Computed values

When cubic RaHfO3 (space group Pm-3m, No. 221) is calculated with DFT-HSE06, the calculated min. direct gap is 5.25 eV.
When orthorhombic Cs2ZrSe3 (space group Cmcm, No. 63) is calculated with the RPA on the volume (on r2SCAN's orbitals), the RPA atomic volume is 36.81 Å³/atom.
When CaCu5-type YCu5 (space group P6/mmm) is calculated with DFT-r2SCAN, the total magnetic moment per atom is 0.00 Bohr magnetons per atom.
When Na3MoO4 (space group Pmn21) is calculated with derived from the RPA on the spins' coupling (on r2SCAN+U's orbitals), the energy gain of the best antiparallel spin arrangement over parallel alignment in the random phase approximation is 1 meV per magnetic atom.
We ran r2SCAN+rVV10 on ZnAu2(CN)4 (space group C2/c) and found that its modulus of rigidity is 12 GPa and its tensile modulus is 31 GPa.
We ran derived from r2SCAN and from AFQMC on cohesion (with the RPA's size correction) on monoclinic GaAl3N4 (space group Pm, No. 6) and found that its E_coh/V (AFQMC) is 0.5202 eV/Å³.
We ran r2SCAN+D4 on orthorhombic CClF3 (space group Cmc21, No. 36) and found that its density is 2.18 g cm⁻³ and its energy relative to competing phases is 18 meV atom⁻¹.
We ran PBEsol+DMFT at 600 K with a fixed double counting on orthorhombic MnGaB (space group Cmmm, No. 65) and found that its magnetic-ion share of the DMFT DOS at the gap edge where that share is smaller (0 if gapless or if a wide band sets the gap) is 0.00 % and its site-averaged persistent magnetic moment μ_Mn in DMFT is 0.93 μB.
When cubic Ti3Pd (space group Pm-3n, No. 223) is calculated with OFR2, the V/N is 15.8 Å³/atom.
When gamma-Mg17Al12 is calculated with DFT-r2SCAN, the ΔEf is -0.02 eV per atom. As measured, it has a formation enthalpy of -110 kJ/mol (α-Mn type).
We ran DFT-HSE06 on orthorhombic Ba2MnTe3 (space group Pnma, No. 62) and found that its calculated Eg is 2.05 eV.
When monoclinic Ti3ON (space group C2/m, No. 12) is calculated with DFT-r2SCAN, the ΔEf is -1.94 eV per atom.
When monoclinic SrWN3 (space group C2/m, No. 12) is calculated with r2SCAN, harmonic, the lowest Γ-point optical phonon frequency (r2SCAN, negative if imaginary) is 77 1/cm, the max. phonon frequency at q = 0 (r2SCAN, without NAC) is 1231 1/cm, the min. cell-doubling phonon freq. (r2SCAN, imaginary as negative) is -92 1/cm, the largest imaginary phonon frequency (r2SCAN, given as negative, 0 if none) is -92 1/cm and the highest phonon frequency calculated with r2SCAN is 1263 1/cm.
We ran derived from the RPA on the volume (on r2SCAN's orbitals) on monoclinic Si(PO4)(OH) (space group P21/c, No. 14) and found that its density (RPA) is 3.299 g cm⁻³.
We ran r2SCAN+rVV10 on monoclinic Cu2SiSe3 (space group Cc, No. 9) and found that its total magnetic moment per atom is 0.00 Bohr magnetons per atom.
We ran DFT-r2SCAN on orthorhombic YMn2Co4Ge6 (space group Cmmm, No. 65) and found that its total magnetic moment per atom is 0.00 Bohr magnetons per atom.
When YCrTeO6 (space group P-31c) is calculated with DFT-r2SCAN, the modulus of rigidity is 80 GPa and the tensile modulus is 205 GPa.
When MgSiO3 (space group P-1) is calculated with DFT-HSE06, the calculated min. direct gap is 6.24 eV. Experimentally, MgSiO3 (enstatite, Pbca) has a band gap of 8.8 eV (300 K, normal-incidence specular reflectance).
We ran DFT-r2SCAN on Sc2Ni2Pb (space group Cmmm) and found that its H2 uptake by weight in the first reaction step is 0.30 %.
We ran r2SCAN+U on triclinic CuAuF5 (space group P-1, No. 2) and found that its modulus of rigidity is 18 GPa and its tensile modulus is 48 GPa.
We ran DFT-r2SCAN on Ba2SrWO6 (space group C2/m) and found that its calculated Eg is 3.32 eV.
We ran DFT-r2SCAN on cubic MoGe (space group P213, No. 198) and found that its modulus of rigidity is 116 GPa and its tensile modulus is 292 GPa.
We ran the RPA on the volume (on PBEsol's orbitals) on hexagonal NaNbO2 (space group P63/mmc, No. 194) and found that its RPA atomic volume is 10.89 Å³/atom. In experiments on it, the volume is 11.01 Å³/atom (diffraction).
We ran DFT-r2SCAN on hexagonal Sc3Ga (space group P63/mmc, No. 194) and found that its B0 is 71 GPa.
We ran derived from AFQMC on cohesion (with the RPA's size correction) on Ag3Cl2F (space group I4/mmm) and found that its correlation energy contribution to cohesion is 1.15 eV per atom.
We ran r2SCAN+rVV10 on tetragonal Rb2K2OBr2 (space group I4/mmm, No. 139) and found that its B0 is 19 GPa.
When rock salt LaSb is calculated with DFT-PBEsol, the B0 is 57 GPa. Experiment gives it a bulk modulus of 71.5 GPa.
We ran DFT-r2SCAN on monoclinic Ba2P7Cl (space group P21/m, No. 11) and found that its V/N is 25.9 Å³/atom. In experiments on Ba2P7Cl (P21/m), the volume is 25.27 Å³/atom (diffraction).
We ran r2SCAN+U on TbCrO4 (space group I41/a) and found that its B0 is 160 GPa.
When triclinic CaSi2O5 is calculated with DFT-r2SCAN, the V/N is 10.3 Å³/atom. When CaSi2O5 (C2/c) is measured, the volume is 10.00 Å³/atom (diffraction).
When Ruddlesden-Popper Sr3Fe2O6 is calculated with DFT-r2SCAN, the highest magnetic moment on any atom is 3.57 μB, the saturation magnetic polarisation Js is 0.00 T and the energy of the lowest non-ferromagnetic order relative to the ferromagnetic state is -265 meV per magnetic atom.
We ran DFT-HSE06 on LiGeBO4 (space group I-4) and found that its HSE06 bulk modulus is 97 GPa, its G_HSE06 is 65 GPa and its HSE06 Young's modulus is 160 GPa.